Computed values

Task: estimate the r2SCAN+rVV10//rev-vdW-DF2 result for the adsorbed-state dissociation Cu(CH<sub>3</sub>C(CH<sub>2</sub>)CH<sub>3</sub>)* → Cu* + CH<sub>3</sub>C(CH<sub>2</sub>)CH<sub>3</sub>* on θ-CuAl<sub>2</sub>(001) terminated by Al (remark: the same calculation in rev-vdW-DF2 missed its lab check; the saddle has no imaginary mode on a rigid slab; the saddle is mainly another motion than the bond's breaking).
Answer: forward barrier E<sub>a</sub>,fwd, referenced to the adsorbed reactant 1.01 eV

Q: What does RPBE give for Heusler Ni<sub>2</sub>ZrIn (Fm-3m)?
A: The unit-cell parameter a is 6.377 Å.
In the lab, Ni2ZrIn (Fm-3m) shows a = 6.288 Å.

Task: estimate the RPBE//r2SCAN+rVV10 result for the reaction Al (adatom) + Si (top layer) → Al (top layer) + Si (adatom) (incorporation of an adatom) on clean strained-Si (001) surface (2×1, −1.5% in-plane strain) (slab model with a 2.29 nm² lateral cell) (remark: not checked against measurements).
Answer: incorporation energy E<sub>inc</sub>, negative for favourable incorporation 0.08 eV

Q: What does HSE06 give for interstitial Au in monoclinic HfO2 (P21/c) (in its lowest form at each charge) (remark: a doubtful state; not checked against measurements)?
A: The lowest principal value of the elastic dipole tensor for q = -1, E<sub>F</sub> = E<sub>VBM</sub> (positive = expansive) is 9.0 eV, the P<sub>2</sub> (principal elastic dipole components ordered P<sub>1</sub> ≤ P<sub>2</sub> ≤ P<sub>3</sub>, positive = expansive), q = -1, E<sub>F</sub> = E<sub>VBM</sub> is 18.9 eV and the largest eigenvalue of the defect force-dipole tensor at charge -1, with the Fermi level at the valence band edge (positive when the defect expands the lattice) is 23.2 eV.

Task: estimate the transition-state theory on rev-vdW-DF2//r2SCAN+rVV10 result for the etch step (*O)SiF3 + H2S(g) → *OH + SiF3(SH)(g) (H2S breaking the last Si-O back bond; once the site has reacted with 1 HF) on geminal-silanol-terminated α-quartz SiO<sub>2</sub>(0001) (9.7 OH nm⁻²) (simulation box with 1.44 nm² in-plane area) (remark: r2SCAN+rVV10 missed its lab check on barriers).
Answer: base-10 logarithm of the reaction rate in s⁻¹ per unoccupied site, starting from the gaseous reactant at 1 Torr and 25 °C -22.8, base-10 logarithm of the reaction rate in s⁻¹ per unoccupied site, starting from the gaseous reactant at 1 Torr and 250 °C -12.7, base-10 logarithm of the reaction rate in s⁻¹ per unoccupied site, starting from the gaseous reactant at 1 Torr and 600 °C -7.1, base-10 logarithm of the first-order rate constant in s⁻¹ for reaction of the adsorbed reactant at 25 °C -18.8, base-10 logarithm of the first-order rate constant in s⁻¹ for reaction of the adsorbed reactant at 250 °C -6.2 and base-10 logarithm of the first-order rate constant in s⁻¹ for reaction of the adsorbed reactant at 600 °C 0.6

Task: estimate the LDA result for the SnS-type GeS monolayer (at +2% strain along the zigzag axis with the other axis held, in a form with the cell's two metals shifted opposite ways, on the polar form's lattice) (remark: not checked against measurements).
Answer: energy relative to the polar phase 78.63 meV per 4-atom cell

Task: estimate the r2SCAN+rVV10 result for one Ca atom on free-standing graphene with a divacancy rebuilt as three pentagons and three heptagons (where it lands) (remark: this method missed its lab check).
Answer: atom-to-midplane distance of the sheet 1.87 Å

Q: What does r2SCAN+rVV10//rev-vdW-DF2 give for the dissociation of adsorbed CH<sub>3</sub>CHCHCH<sub>2</sub> into adsorbed CH<sub>2</sub>CHCHCH<sub>2</sub> and H on Ir(211) (remark: not checked against measurements)?
A: The reaction energy for separately adsorbed reactants and products is -0.71 eV.

Q: What does r2SCAN+rVV10 give for the ligand transfer F* + Hhfac → hfac* + HF, which hands hfac to a top Al atom (originally bonded to 6 F) on α-AlF3(01-12) at its sixfold site (1.92 nm² cell)?
A: The r(O-Al) at the TS, bond formed is 2.31 Å, the r(H-F) at the TS, bond formed is 0.98 Å, the r(H-O) at the TS, bond broken is 1.46 Å, the r(F-Al) at the TS, bond broken is 2.36 Å and the lower bound on the magnitude of the transition-state imaginary frequency is 143 cm^-1.

Task: estimate the r2SCAN+rVV10 result for a single Ru adatom on free-standing pristine monolayer h-BN under 6% biaxial tensile strain (at the site where it adsorbs) (remark: this method missed its lab check).
Answer: atom-to-midplane distance of the sheet 1.69 Å

Task: estimate the HSE06 on r2SCAN geometries result for an O atom (of a hydroxyl; neighbours Ga at 1.98 Å (which has 5 O), Zn at 2.04 Å (5 O), Ga at 2.26 Å (5 O); H at 0.967 Å; 0.97 Å from the defect) at interstitial H (charge +1; as a hydroxyl; nearest metals Zn at 2.4 Å, Ga at 2.6 Å, Ga at 2.6 Å, In at 3.1 Å and Zn at 3.2 Å) in low-density non-crystalline InGaZnO<sub>4</sub> (mass density 5.53 g/cm³) (remark: such values missed their lab check; a learned potential made the glass).
Answer: NQCC C_Q for ¹⁷O -6.29 MHz and EFG tensor asymmetry 0.54

Task: estimate the ωB97M-V//ωB97X-D3(BJ) result for the unimolecular decomposition of the free ICN cation to I + CN⁺ (parent molecule: cyanogen iodide) (remark: not checked against measurements).
Answer: dissociation energy (T = 0 K) 6.58 eV

Q: What does r2SCAN+rVV10 give for the reaction N(g) → N(surface) on N/Cu(111) with 9.1 N atoms nm⁻² adsorbed on the originally clean surface (periodic surface cell, 0.66 nm² in area) (remark: this method missed its lab check; a rebuilt layer, which a real surface needn't reach)?
A: The cumulative average reaction energy up to this coverage, starting from zero is -3.97 eV.

Task: estimate the RPBE//rev-vdW-DF2 result for Rh<sub>2</sub>Al<sub>5</sub> (P6<sub>3</sub>/mmc).
Answer: ΔH<sub>f</sub> -0.73 eV atom⁻¹

Q: What does harmonic transition-state theory on RPBE//rev-vdW-DF2 give for the PH(a) → H(a) + P(a) dissociation step on the Al/Rh-terminated RhAl(110) facet?
A: The log10 of the forward rate constant in s⁻¹ at 200 °C is 10.6, the log10 of the forward rate constant in s⁻¹ at 300 °C is 11.1, the log10 of the forward rate constant in s⁻¹ at 400 °C is 11.5 and the lg(k<sub>rev</sub>/s⁻¹) at 300 °C, site-normalised, unit coverages is 9.6.

Task: estimate the r2SCAN on r2SCAN+rVV10 geometries result for a C atom (in C7H18NSi, which has no bond to the surface; bonded to 2 H and 2 C; one of 2 alike) of reacted trimethyl(pyrrolidino)silane (turned into C7H18NSi (with H from the slab, with no bond to the surface)) on O-terminated TiN(111) (1 ML of O on the sites of the next N layer, with H on one third of the O atoms) (adsorbed at a surface density of 1.08 × 10¹⁴ per cm²) (remark: an idealized termination; other products may be lower; the hole is probably overscreened in this small cell; a charge-transfer final state, so the main line may lie higher).
Answer: C Bader charge (core-hole state, incl. hole charge) -1.09 e and gain in QTAIM electron population of the adsorbate due to the core hole (exaggerates the charge transfer) 0.60

Q: What does RPBE//r2SCAN+rVV10 give for the reaction SiH2Cl* → SiHCl* + H* (decomposition of an adsorbed fragment; the group's H moves to a surface Si atom that is three or more bonds from its site, and its Si atom bonds to a surface Si atom that is two bonds from its site) at the two atoms of one dimer (Si-SiH2Cl and Si-Cl) on otherwise clean Si(001)-2×1 with an in-plane strain of +3.0% (slab model with a 2.51 nm² lateral cell) (remark: not checked against measurements; a bare dimer is flat rather than buckled in some state; on this stretched face a flat dimer may be lower)?
A: The reaction energy (ΔE<sub>rxn</sub>) is -0.75 eV and the ΔE<sub>r</sub> (product at best site found) is -0.58 eV.

Q: What does r2SCAN+rVV10 give for a Cl atom (in ClH2Si; bonded to Si) of the adsorbed product of the step Si-H* + SiH2Cl2 → Si-SiH2Cl* + HCl on hydrogen-passivated Si<sub>0.5</sub>Ge<sub>0.5</sub>(100)-2×1 surface (one H on each dimer atom) (adsorbed at a surface density of 0.82 × 10¹⁴ per cm²) (remark: one random arrangement of the alloy; the product may have lower forms)?
A: The r(Cl-Si) is 2.07 Å and the z − z(top heavy atom of the adsorbate-free surface) is 3.2 Å.

Task: estimate the HSE06 on r2SCAN geometries result for an O atom (bonded to 3 In and 1 Zn at 2.01 to 2.26 Å) in a-In-Zn-O (cation ratio In:Zn = 1:1) (melt-quench model no. 2, without defects) (remark: such values missed their lab check; a learned potential made the glass).
Answer: NQCC C_Q for ¹⁷O 2.66 MHz

Task: estimate the rev-vdW-DF2 result for the band of the antisymmetric deformation of CH3 bonded to Si (4 modes per cell) at the reacting site after the step N-H* + SiMe2(NMe2)2 → N-SiMe2(NMe2)* + HNMe2 on β-Si<sub>3</sub>N<sub>4</sub>(0001) (NH<sub>2</sub>: 6.0 nm⁻², NH: 6.0 nm⁻²) (computational cell 1.5 nm² in area) (remark: such values missed their lab check in r2SCAN+rVV10; the product may have lower forms).
Answer: intensity-weighted harmonic frequency ΣI_iω_i/ΣI_i 1412 cm^-1

Q: What does HSE06-D3(BJ)//r2SCAN+rVV10 with a ωB97M-V cluster correction give for the reaction Sn (second layer) + Si (top layer) → Sn (top layer) + Si (second layer) (direct exchange between the top two layers; the two bonded atoms swap places directly, with no adatom or vacancy to help) on H-covered Si(001)-2×1 (slab model with a 2.36 nm² lateral cell) (remark: not checked against measurements)?
A: The reaction energy (ΔE<sub>rxn</sub>) is 0.10 eV.

Q: What does r2SCAN-D4/SMD//B3LYP-D4 give for the aqueous cleavage of the Si-O bond of SiF3-OSiH3 (a cluster model of SiO2) by water (helped by F⁻) (3 further explicit waters, etchant at 1 mol/L, an alternative to the lowest path found, associative path) (remark: this method missed its lab check; rough, as a constrained structure stands in for a saddle)?
A: The Gibbs energy of activation at 25 °C taken as the largest increase from the reactants or any preceding minimum is 65.1 kJ mol⁻¹.

Task: estimate the r²SCAN result for the Al<sub>Y</sub>-V<sub>Y</sub> associate in C-type yttrium sesquioxide (charge -3, C1 symmetry, local vibrational mode: the 2nd highest of 2 found about its light atoms, mostly of atoms other than the defect's Al) (remark: its lab check passed, but had no case like this).
Answer: harmonic wavenumber shift Δν for ¹⁸O-for-¹⁶O substitution at one oxygen atom 1.82 Å from the defect's aluminum -21.6 cm^-1

Task: estimate the harmonic transition-state theory on RPBE//rev-vdW-DF2 result for the reaction CCHCHC(O)CHC* → CCHCHCCHC* + O* on Rh(111).
Answer: log10 of the forward rate constant in s⁻¹ at 200 °C 4.7, log10 of the forward rate constant in s⁻¹ at 300 °C 6.2, log10 of the forward rate constant in s⁻¹ at 400 °C 7.2 and lg(k<sub>rev</sub>/s⁻¹) at 300 °C, site-normalised, unit coverages 3.5

Task: estimate the ωB97M-V//ωB97X-D3(BJ) result for the gas-phase dissociative ionization e⁻ + Rh(OMe)3 → Rh(OMe)2 + OCH3⁺ (rearranged) + 2 e⁻ (remark: not checked against measurements).
Answer: reaction threshold energy from thermochemistry at 0 K 9.20 eV

Q: What does r2SCAN+rVV10 give for the reaction Si-N + HF → Si-F + H-N of one molecule with one Si-N bond in a-SiN:H with 20 at.% H (Si<sub>44</sub>N<sub>62</sub>H<sub>26</sub> model) (site: one bond selected for low TS energy, length: 1.78 Å, attacked Si neighbours: 4 N, leaving N neighbours: 1 H + 2 Si, angles to the bond at N: 112°, 133°) (remark: barely checked against measurements; the glass is a bond-switching model; probably about 0.2 eV too low, to judge by coupled cluster on molecules; the highest of 2 saddles; the attacked bond doesn't fully break; a higher saddle may lie on the way)?
A: The TS energy (relative to the isolated molecule and bare glass) is -0.36 eV and the E<sub>act</sub> with respect to the molecule's most favorable state next to the bond is 0.25 eV.

Q: What does RPBE give for a germanium dangling bond back-bonded to three germanium atoms near the interface of SiO<sub>2</sub> with Ge(001) (1.1 Å into the Ge from interface 2, total charge 0, reaction: Ge• + H2 → Ge-H + H) (remark: one path at one site in one model; not checked against measurements)?
A: The initial-state energy relative to the isolated neutral dangling bond and gas-phase H<sub>2</sub> is 0.02 eV and the energy of the separated products relative to the separated reactants is 1.77 eV.

Q: What does rev-vdW-DF2 give for AlF-covered Al-terminated γ-TiAl(110) (slab area 1.37 × 10⁻¹⁴ cm² per cell) (remark: not checked against measurements; at best metastable in rev-vdW-DF2; lies above a mixture of thinner and denser layers in rev-vdW-DF2)?
A: The adsorption energy per adsorbate averaged over the adlayer, 11.0 per square nanometre, negative if bound is -1.92 eV.

Q: What does r²SCAN give for an O atom (bonded to 2 In and 2 Zn; 3.56 Å from the defect) at interstitial H (charge -1; as a hydroxyl; nearest metals Ga at 2.5 Å, Zn at 2.7 Å, In at 2.8 Å, Ga at 3.4 Å and Zn at 3.6 Å) in amorphous In-Ga-Zn oxide (In:Ga:Zn = 1:1:4) (remark: not checked against measurements; a learned potential made the glass; metals trap two of the electrons, and in HSE06 such forms are almost never as stable as charge +1; includes a lasting rearrangement of the glass; without the cell's charged background, about 0.2 eV higher per unit of positive charge; with the core hole its sign may differ)?
A: The initial-state chemical shift of the O 1s binding energy from its mean in the defect-free film is 0.25 eV and the initial-state O 1s core-level shift (CLS) from the same atom's binding energy in the pristine structure is 0.14 eV.

Q: What does HSE06 ΔSCF on r2SCAN+rVV10 geometries give for a C atom (bonded to 3 H and C; one of 4 alike) of gaseous tetrakis(ethylmethylamido)zirconium (Zr(NEtMe)4) (isolated gas-phase molecule) (remark: its lab check passed, but lacked some of these elements)?
A: The C 1s binding energy (referenced to the vacuum level, calibrated to one measured line) is 290.09 eV and the C 1s core-level shift with respect to C bound to 4 H atoms in gaseous CH<sub>4</sub> is -0.75 eV.

Q: What does PBEsol ΔSCF on r2SCAN+rVV10 geometries give for a surface Ru atom (bonded to O and 9 Ru, and to N of the adsorbate; 1.1 Å below the adsorbate-free surface's top heavy atom) beside the adsorbed product of the step SiMe3(NMe2) → SiMe3* + NMe2* on Ru(0001), with a quarter layer of O in hcp hollows (2×2) (coverage 0.99 per nm²) (remark: its lab check passed, but had no case like this; the product may have lower forms)?
A: The E<sub>B</sub>(Ru 3d5/2) (E<sub>F</sub> = 0, calibrated to one experimental line) is 280.23 eV and the ruthenium 3d5/2 core-electron binding energy shift (ΔCEBE) from the same level in the substrate is 0.24 eV.

Q: What does DLPNO-CCSD(T)/CBS//B3LYP-D4 plus ωB97M-V/SMD solvation give for the reaction in water of the OH⁻ anion with the silicon nitride model compound Si(NHSiH<sub>3</sub>)<sub>2</sub>(OH)-NHSiH<sub>3</sub> to break the Si–N bond (with 3 extra explicit water molecules and 1 M etchant, via an associative route) (remark: this method missed its lab check; the change with temperature is unreliable; ωB97M-V's Si-N barriers are far below those from measured etch rates)?
A: The log10 of the per-bond transition state theory rate in s⁻¹ at 80 °C in 1 M etchant is 3.0.